## layered hexagonal (held flat) AlN with Yb on 33.3% of the cation sites, stress-free, one quasi-random Al32Yb16N48 cell
r²SCAN+rVV10 results
remark: not checked against measurements
a-axis lattice constant: 3.490 angstrom
lattice parameter c: 4.478 angstrom

## polar orthorhombic (Pca21) HfO2 with Y on 6.25% of the cation sites and compensating vacancies on 1.56% of the O sites, (001) film at -3% biaxial strain, one quasi-random Hf30Y2O63 cell
r²SCAN+rVV10 results
remark: not checked against measurements
a-axis lattice constant: 5.087 angstrom
lattice parameter b: 4.883 angstrom
lattice parameter c: 5.179 angstrom

## anatase cell of 8 TiO2 units in which aluminum replaces 2 of the titanium atoms and 1 oxygen atom is missing, SG P-1, 1 SQS cell, unstressed, ideal-anatase axes a ≤ b
r²SCAN+rVV10 results
remark: not checked against measurements; the anatase cell is partly reconstructed
a-axis lattice constant: 3.404 angstrom
b: 3.623 angstrom
c: 10.293 angstrom
formula-unit volume: 30.90 Å3
largest cell-angle deviation Δθ_max from 90°: 12.6 °

## sphalerite-type GaN with Sr and Zr occupying 8.33% and 8.33% of the cation sublattice, respectively, σ = 0, single SQS configuration, Ga40Sr4Zr4N48
DFT-LDA results
remark: not checked against measurements
a-axis lattice constant: 4.571 angstrom

## layered hexagonal (held flat) AlN with Si on 6.25% of the cation sites and compensating vacancies on 2.08% of the cation sites, stress-free, one quasi-random Al44Si3N48 cell
r²SCAN+rVV10 results
remark: not checked against measurements
a-axis lattice constant: 3.275 angstrom
lattice parameter c: 4.137 angstrom

## layered perovskite Sr3Ti2O7 (Ruddlesden-Popper) with 1 Al and 1 Nb in place of Ti for every 2 formula units, lowest arrangement found, stress-free, space group Amm2, the ideal Ruddlesden-Popper cell's axes a ≤ b
r²SCAN+rVV10 results
remark: not checked against measurements
a-axis lattice constant: 3.879 angstrom
b: 3.879 angstrom
c: 20.359 angstrom
formula-unit volume: 153.15 Å3
mean octahedron–anion–octahedron bond angle: 178.5 °

## YPt2B (P6222, No. 180)
r2SCAN meta-GGA results
cell parameter a: 5.319 angstrom
c: 7.971 angstrom

## zincblende GaN doped with O on 6.25% of anion sites and compensated by vacancies on 2.08% of cation sites, no applied stress or strain, modeled with a Ga47N45O3 cell
r²SCAN+rVV10 results
remark: not checked against measurements
a-axis lattice constant: 4.487 angstrom

## Li2Pt (P6/mmm, No. 191)
r2SCAN meta-GGA results
remark: the lattice has imaginary phonons at 295 K in one or more functionals
cell parameter a: 4.169 angstrom
c: 2.658 angstrom
measured: a = 4.2, c = 2.655 Å (diffraction)

## ZrBr (R-3m, No. 166)
DFT (PBEsol) results
remark: without dispersion, so weakly bound layers or chains may lie too far apart
a (hexagonal axes): 3.476 angstrom
c (hexagonal axes): 28.924 angstrom

## TaN (P-6m2, No. 187), structure type WC, constant isotropic pressure p = 4 GPa
RPBE results
cell parameter a: 2.951 angstrom
c: 2.902 angstrom

## α-WSi2
DFT (PBEsol) results
cell parameter a: 3.203 angstrom
c: 7.816 angstrom
measured: a = 3.211, c = 7.829 Å (C11, tetragonal)